DFT results

At the PBEsol+DMFT at 600 K with a fixed double counting level, Mn<sub>3</sub>CaC<sub>4</sub> in P-43m, #215 (double counting: fixed, kelvin: 600) shows a proportion of states on the magnetic ions at the poorer edge of the DMFT band gap, defined as 0 if the gap is absent or set by a broad band of 0.0 %.
According to DFT-PBE, NaMnF4 in P21/c has a formation enthalpy of -2.60 eV/atom.
At the evGW0 from r²SCAN level, Ba4NI4F in I222 shows a minimum vertical QP gap in eigenvalue-only self-consistent GW with fixed W (evGW0) of 3.26 eV.
According to DFT-r2SCAN, AuUGe in P6<sub>3</sub>/mmc, #194 has a total magnetic moment per atom of 0.00 μB/atom.
According to r²SCAN+U, Co<sub>3</sub>Na<sub>4</sub>O<sub>8</sub> in P1, #1 has a mass density of 4.05 g/cm3 and an energy above the convex hull of competing phases of 216 meV atom⁻¹.
According to r²SCAN+U, Ni<sub>2</sub>AgRbF<sub>6</sub> in P4/mmm, #123 has an atomic volume of 12.9 Å³ per atom.
At the DFT-PBE level, V<sub>2</sub>MgO<sub>6</sub> in I4/mmm, #139 shows a mass density of 1.45 g/cm3, an energy above the convex hull of competing phases of -22 meV atom⁻¹ and a cohesive energy of 5.93 eV/atom.
According to DFT-r2SCAN, V<sub>3</sub>Ti<sub>2</sub>P<sub>3</sub> in P6<sub>3</sub>/mcm, #193 has a formation enthalpy of -0.93 eV/atom.
At the DFT-r2SCAN level, Cs2CP2 in C2/m shows a formation enthalpy of -0.29 eV/atom.
According to r²SCAN+rVV10, VMn<sub>2</sub>NiO<sub>6</sub> in P1, #1 has a largest atom-resolved magnetic moment of 3.73 μB, a magnetization of 0.60 T and a magnetic energy difference ΔE = E<sub>other</sub> − E<sub>FM</sub> (lowest-energy other order) of -51 meV per magnetic atom.
According to DFT-PBE, Cr<sub>2</sub>TiSi<sub>6</sub> in C222, #21 has a formation enthalpy of -0.38 eV/atom.
At the r²SCANh level, Zn<sub>2</sub>CaN<sub>2</sub> in P-3m1, #164 shows a computed direct band gap of 1.81 eV, a mass density of 5.41 g/cm3 and an energy above the convex hull of competing phases of -101 meV atom⁻¹. Experiment gives Zn2CaN2 (P-3m1) a band gap of 1.8 eV (trigonal P-3m1, powder, 300 K, diffuse reflectance).